DFT results

## Al2Cu [I41/amd, #141]
EAM (force field) results
remark: doubtful: it relaxed to a cell whose proportions differ from the given one's by over 8%
atomic volume: 16 A^3/atom
measured: Al2Cu (I4/mcm): volume 14.96 Å³/atom (diffraction)

## UNi2 [Cmcm]
hybrid DFT (HSE06) results
atomic volume: 15 A^3/atom
measured: UNi2 (P63/mmc): volume 14.69 Å³/atom (diffraction)

## α-silver gallium oxide
r2SCAN+D3(BJ) results
atomic volume: 12 A^3/atom
measured: AgGaO2 (Pna21): volume 13.59 Å³/atom (293 K, diffraction)

## AuSbTe2 [Amm2, #38]
DFT (LDA) results
atomic volume: 26 A^3/atom

## SiBi4Te7 [P-3m1, #164], (0001)-plane biaxial strain: +1.5%
GFN1-xTB (tight binding) results
atomic volume: 29 A^3/atom

## La2W [I4/mmm]
DFT (PBEsol) results
atomic volume: 28 A^3/atom

## La4PtSe3 [Cmmm, #65], +1% [010] uniaxial strain
DFT (r2SCAN) results
atomic volume: 29 A^3/atom

## N-niobium pentoxide, (001)-plane biaxial strain: -3.6%
DFT (PBEsol) results
remark: doubtful: the cell isn't fully relaxed
atomic volume: 13 A^3/atom
measured: unstrained Nb2O5 (C2/c): volume 11.91 Å³/atom (diffraction)

## BaPrAlO4 [Cmcm]
MACE-MPA-0 (machine-learned potential) results
atomic volume: 14 A^3/atom

## Sr2CuO2I [R-3m, #166]
DFT (PBEsol) results
atomic volume: 23 A^3/atom

## Ti2HfS4Se2 [Cm, #8], at p = 8 GPa
DFT (LDA) results
atomic volume: 17 A^3/atom

## Sc2AlNbO7 [C2/m, #12], C2/m site ordering, fraction of unlike pairs = 100%
optPBE-vdW results
atomic volume: 13 A^3/atom

## ordered Zr0.75Ti0.25O2 [P-43m, #215], (001)-plane biaxial strain: -1.2%
MACE-MPA-0 (machine-learned potential) results
atomic volume: 11 A^3/atom

## ordered TaRuSi0.5Ge0.5 [Pm, #6]
MACE-MPA-0 (machine-learned potential) results
atomic volume: 15 A^3/atom

## BaFeN3 [Pmc21]
DFT (r2SCAN) results
atomic volume: 17 A^3/atom

## ZrCoGe2 [P4/nmm]
DFT (LDA) results
atomic volume: 15 A^3/atom

## silver (Ag), (110)-plane biaxial strain: +1.5%
DFT (PBEsol) results
atomic volume: 17 A^3/atom
measured: unstrained Ag (Fm-3m): volume 16.87 Å³/atom (diffraction)

## FeBi2PbO6 [R3, #146]
MACE-MPA-0 (machine-learned potential) results
atomic volume: 15 A^3/atom

## In3BP4 [R-3m, #166], at p = 6 GPa
SOGGA results
atomic volume: 16 A^3/atom

## NbPt2 [Immm, #71]
DFT (r2SCAN) results
atomic volume: 16 A^3/atom
measured: volume 15.60 Å³/atom (diffraction)

## TaRh2 [C2/m, #12]
DFT (PBEsol) results
atomic volume: 15 A^3/atom

## ordered Mg0.5Zn0.5Sc2Ag [R-3m, #166]
vdW-DF2 results
atomic volume: 22 A^3/atom

## ordered PbS0.75Te0.25 [C2/m, #12]
PET-OMat-S (machine-learned potential) results
atomic volume: 29 A^3/atom

## RbVOI4 [C2/m]
rev-vdW-DF2 results
remark: doubtful
atomic volume: 32 A^3/atom